DFT results

| Formula | Symmetry | System | Method | Remark | Result | experiment |
|---|---|---|---|---|---|---|
| SnAuAs (100) | C2 | 13.3 Å film | LAK | doubtful: it includes the strain energy of another functional's geometry | surface formation energy 0.53 J/m² | - |
| Al5AsSb4 | I-4 | neutral Al-on-Sb antisite, 40-atom cell, from the pure elements | LDA | doubtful: it includes the strain energy of another functional's geometry | E_f 2.54 eV | - |
| wolframite-type MgMoO4 | P2/c | Ag substituting for Mo, 25% Ag | r2SCAN | - | calculated largest energy gap near the Fermi level 1.232 eV; calculated HOMO-LUMO gap 0.000 eV | undoped MgMoO4 (C2/m): band gap = 4.97 eV (single crystal, optical absorption edge) |
| Hf2GeAs3 | P-4m2 | neutral Ge vacancy, 24-atom cell | PBEsol | - | electronic DOS in a window of about ±0.4 eV centered on the Fermi energy 0.305 states/eV per atom | - |
| CdBa2B2O6 | - | film with its surfaces parallel to the (100) planes, about 8 Å thick, with Ca for the outermost Ba | r2SCAN | - | EA 2.48 eV | - |
| Y4PtGa12 | Im-3m | In substituting for Ga (12-fold site), 1 in 24 | HSE06 | doubtful: it includes the strain energy of another functional's geometry | substitution energy E_sub 0.51 eV | - |
| AlNi4PdP | P4/mmm | gallium incorporated on the aluminum sublattice, 1 in 4 | rVV10 | doubtful: it includes the strain energy of another functional's geometry | substitution energy E_sub 0.73 eV | - |
| D022 Al3Ti | - | manganese incorporated on the aluminum sublattice (site 1 of 2), 1 in 27 | r2SCAN | - | electronic DOS in a window of about ±0.4 eV centered on the Fermi energy 0.486 states/eV per atom; DOS spin polarization near E_F 4.10 %; total magnetic moment per cell 3.255 μ_B; largest on-site spin moment 3.753 μ_B | - |
| Sn2Pb2TeS3 | P4/mmm | - | SevenNet-0 (machine-learned potential) | - | enthalpy of formation -0.37 eV/atom | - |
| RhZrMg2 (110) | P4mm | 6.9 Å film | r2SCAN | - | electronic DOS in a window of about ±0.2 eV centered on the Fermi energy 0.670 states/eV per atom | - |
| TiZr3Te8 | C2/m | neutral tellurium-site vacancy (site 3 of 4), 24-atom cell, from the pure elements | HSE06+D3(BJ) | doubtful: it includes the strain energy of another functional's geometry | E_f 3.43 eV | - |
| CdZnTe2 | I-42d | - | PET-OMat-S (machine-learned potential) | - | atomic volume 32.8 A^3/atom | - |
| Ni3Si (100) | I4/mmm | 7.0 Å film | r²SCAN+rVV10 | - | surface formation energy 2.67 J/m² | - |
| MoRu2Ni2 | I4mm | - | r²SCAN+rVV10 | - | electronic DOS in a window of about ±0.4 eV centered on the Fermi energy 1.176 states/eV per atom | - |
| Hg3Zn2Se5 | Cm | neutral Zn vacancy (site 2 of 2), 30-atom cell, from the pure elements | TM | doubtful: it includes the strain energy of another functional's geometry | E_f 2.46 eV | - |
| LuF3 | Pm-3m | neutral lutetium-site vacancy, 32-atom cell, Lu-rich | PET-OMat-S (machine-learned potential) | - | E_f 19.65 eV | - |
| AlWTaTi (110) | P4mm | 4.6 Å film | optB88-vdW | - | electronic DOS in a window of about ±0.2 eV centered on the Fermi energy 1.224 states/eV per atom | - |
| δ-AuSn | P63/mmc | Ni substituting for Au, 1 in 16 | MS-PBEl | doubtful: it includes the strain energy of another functional's geometry | substitution energy E_sub 0.03 eV | - |
| CdZn3Se3Te | R3m | neutral Zn vacancy, 32-atom cell, from the pure elements | HSE06 | doubtful: it includes the strain energy of another functional's geometry | E_f 3.90 eV | - |
| La2CN3Cl | Cmmm | Te substituting for Cl, 1 in 4 | r²SCAN+rVV10 | doubtful | total magnetic moment per cell 0.357 μ_B; largest on-site spin moment 0.138 μ_B | - |
| SnMgO2 | Aem2 | neutral interstitial oxygen, 32-atom cell, from the pure elements | HSE06+D3(BJ) | doubtful: it includes the strain energy of another functional's geometry | E_f -0.65 eV | - |
| ScHf3N2 | P-3m1 | neutral Sc-on-Hf antisite, 36-atom cell, from the pure elements | HSE06 | doubtful: it includes the strain energy of another functional's geometry | E_f -0.03 eV | - |
| TaZrSr2O6 | P-1 | neutral oxygen-site vacancy (site 3 of 3), 30-atom cell, from the pure elements | PBEsol | - | E_f 6.53 eV | - |
| GaNi2Zr | - | film with its surfaces parallel to the (110) planes, about 8 Å thick, with Ge for the outermost Ga | HSE03 | - | calculated band gap 0.00 eV | - |